Experimentally, unstrained YTaO4 (C2/c) has a highest zone-centre phonon of 825 cm⁻¹ (powder, Raman at room temperature).
Task: estimate the PBE result for yttrium tantalate (YTaO4) [No. 115] (lattice parameters set to InTaO4 values) (remark: without LO-TO splitting).
Answer: ω_max(Γ) 653 1/cm

In the lab, NiBr2 (hexagonal) shows a density of 5.098 g/cm³.
Task: estimate the rev-vdW-DF2 result for NiBr2 [P-3m1].
Answer: density 5.215 g cm⁻³, nearest-neighbor distance averaged over all atoms 2.534 Å, lattice parameter a 3.650 Å, unit-cell edge length c 6.029 Å and average Ni-site bond length (6 nearest neighbors) 2.534 Å